Calculated properties

* Lu3C in Immm, No. 71: PBEsol E_form -0.21 eV atom⁻¹
* Sr2Ta2O7 in Cmcm: r²SCAN (remark: without LO-TO splitting) ω_max(Γ) 878 cm⁻¹
* Sr2Mg5Ga3 in Amm2, No. 38: HSE06 volume per atom 25.8 A^3/atom
* In2S2Se in Immm, on the lattice of Sc2S2Se: HSE06 (remark: without LO-TO splitting) ω_max(Γ) 382 cm⁻¹
* MgYAg2Si2 in P-3m1, No. 164: MS-PBEl (remark: doubtful: it includes the strain energy of another functional's geometry) E_form -0.34 eV atom⁻¹
* CaMg2NP in P4/mmm, No. 123: LDA E_onset (α = 10 μm⁻¹) 1.497 eV, reflectance R at λ = 589 nm 34.31 %, optical constant n at 589 nm 3.663, extinction coefficient at 589 nm 0.750, optical constant n at 193 nm 1.474, extinction coefficient at 193 nm 1.874
* BaCaAg2Te2F2 in P4mm, No. 99: PBEsol E_form -1.91 eV atom⁻¹
* tetragonal Heusler FeRh2Sn: r²SCAN (remark: not the ground state) magnetic moment 0.00 μ_B/atom; vs measured: saturation moment per atom 0.925 μB (tetragonally distorted Heusler, 4.2 K)
* V4FeCo5Al2 in I4/mmm, No. 139: PBEsol mixing energy relative to V2Fe3Al and V2Co3Al in the P4/mmm structure -1.792 meV atom⁻¹, isotropic Poisson ratio (VRH) 0.321, polycrystalline longitudinal sound velocity 6.679 km s⁻¹, vt (polycrystal) 3.430 km s⁻¹, θD from the mean sound velocity 506.3 K
* Ga2AlB2P5 in Cm: MS-PBEl hole effective mass (harmonic mean over directions) 0.395 m_0
* RbIrS2 in R-3m, No. 166: PBEsol hole effective mass (harmonic mean over directions) 0.802 m_0, G_VRH 44.12 GPa, Hill-averaged Young's modulus 111.3 GPa, C11 181.5 GPa, C12 53.19 GPa
* VGaF6 in R-3: MS2 maximum site-projected spin moment 1.817 Bohr magnetons
* wolframite-type NiMoO4 in P2/c, No. 13: HSEsol (remark: not the ground state; without LO-TO splitting) ω_max(Γ) 908 cm⁻¹; vs measured: highest zone-centre phonon 852 cm⁻¹ (polycrystal, 295 K, Raman spectroscopy)
* Rb2CaCd2O4 in C2/m: r²SCAN Ca-site bond length averaged over the 6 nearest neighbours 2.450 angstrom
* Ag2MnPbSe4 in I-42m, No. 121: PBEsol (remark: doubtful: it relaxed to a cell whose proportions differ from the given one's by over 8%; without LO-TO splitting) ω_max(Γ) 261 cm⁻¹
* Hf2SnGeO8 in Cmm2, No. 35: LAK calculated direct gap Eg,dir 3.450 eV
* CuGa7 in Fm-3m, No. 225, at the lattice parameters of AgGa7: PET-OMat-S (machine-learned potential) min. optical phonon freq. at Γ (imag. as negative) -47.76 cm⁻¹
* Sc3GeSe2 in Immm, No. 71, uniaxial strain ε = +1.5% along [100]: HSE12 DOS within ~0.2 eV of EF 0.236 states/eV per atom, strain energy 1.809 meV atom⁻¹, axial stress under uniaxial loading (tensile positive) 1.917 GPa
* RbLiMgS2 in I-4m2: LDA electron effective mass m* 0.29 m_0
* Zn2GeSiAs4 in I-42m, No. 121: r²SCAN min. optical phonon freq. at Γ (imag. as negative) 79.02 cm⁻¹, directionally averaged lattice thermal conductivity κL at room temperature 22.35 W/(m K), lattice thermal conductivity perpendicular to the c axis at room temperature 24.08 W/(m K), c-axis component of the lattice thermal conductivity tensor at room temperature 18.88 W/(m K), orientation-averaged phonon thermal conductivity at room temperature for isotopically pure material 23.32 W/(m K)
* YAgP in P-6m2, No. 187: SevenNet-0 (machine-learned potential) (remark: without LO-TO splitting) ω_max(Γ) 237 cm⁻¹
* Co4CuAgAl2 in Cmmm, No. 65: PBEsol volume per atom 12.0 A^3/atom
* SrPt4Ag in F-43m, No. 216: PBEsol E_form -0.44 eV atom⁻¹
* Ru2NiGa in P4/mmm: r²SCAN calculated bandgap 0.00 eV